Compound, Space group, Case, Functional, Remark, Result, experiment
orthorhombic BaI2, Pnma, "+4.5% biaxial strain in the (001) plane, other dimensions held", PBE0@PBE, -, computed Eg 5.3 eV, -
NbWTe₄, -, "two-dimensional (2D) nanosheet, in-plane εxx = εyy = +2%", PBE, -, "near-Fermi-level density of states (DOS, window half-width ≈ 0.2 eV) 0.650 states/eV per atom", -
cinnabar-type HgTe, -, -, r2SCAN, -, volume 33 Å³ per atom, HgTe (F-43m): volume 33.85 Å³/atom (diffraction)
rock salt ZrN, -, -, RPBE, without LO-TO splitting, highest optical phonon frequency at Γ 463 cm⁻¹, -
tetragonal Ni₂PdAu, #119, -, PBEsol, -, "near-Fermi-level density of states (DOS, window half-width ≈ 0.2 eV) 1.566 states/eV per atom; average vF 2.251 10⁵ m/s; spin polarization near the Fermi level -75.64 %; max. atomic spin moment ms 0.623 μ_B; free-carrier plasma energy averaged over all directions 5.386 eV; intraband plasma frequency ωp (E ∥ ab) 5.450 eV", -
α-GaN, -, -, PBE, -, lattice parameter a 3.221 Å; c-axis length 5.247 Å; theoretical density 5.897 g cm⁻³; mean nearest-neighbor separation 1.969 Å, "a = 3.189, c = 5.186 Å (300 K), density 6.15 g/cm³ (wurtzite)"
monoclinic FeCrI₄, #8, -, vdW-DF2, -, magnetic moment 1.3 μB per atom, -
KP2BiSe6, P21, -, r2SCAN, -, computed Eg 2.1 eV, -
AuCu3-type Sn₃Th, #221, -, SevenNet-0 (machine-learned potential), without LO-TO splitting, highest optical phonon frequency at Γ 75 cm⁻¹, -
Na6LiAuS4, C2/m, -, r2SCAN+D4, -, computed Eg 3.0 eV, -
B2 VRu, Pm-3m, -1% biaxial strain in the (001) plane, r2SCAN, -, volume 13 Å³ per atom, unstrained VRu (Pm-3m): volume 13.50 Å³/atom (diffraction)
monoclinic GeSn₂N₄, #11, uniaxial [001] strain of +3%, PBEsol, -, conduction-band effective mass 0.12 m_e, -
MoGeSi, I4mm, +3% biaxial strain in the (001) plane, RPBE, doubtful, "near-Fermi-level density of states (DOS, window half-width ≈ 0.2 eV) 0.118 states/eV per atom", -
In4AlP3As2, R3m, -2.4% biaxial strain in the (0001) plane, GFN1-xTB (tight binding), -, strain energy 10.60 meV per atom; half-trace of the in-plane stress tensor (compression negative) -2.784 GPa, -
Sc3InAlN5, Cm, on the lattice of Sc3GaAlN5, PBE, -, hole conductivity effective mass (directional harmonic mean) 0.624 m_e, -
cubic GeO, #225, -, PBEsol, -, theoretical density 5.676 g cm⁻³; mean nearest-neighbor separation 2.349 Å; lattice parameter a 4.698 Å; average Ge-site bond length (6 nearest neighbors) 2.349 Å, -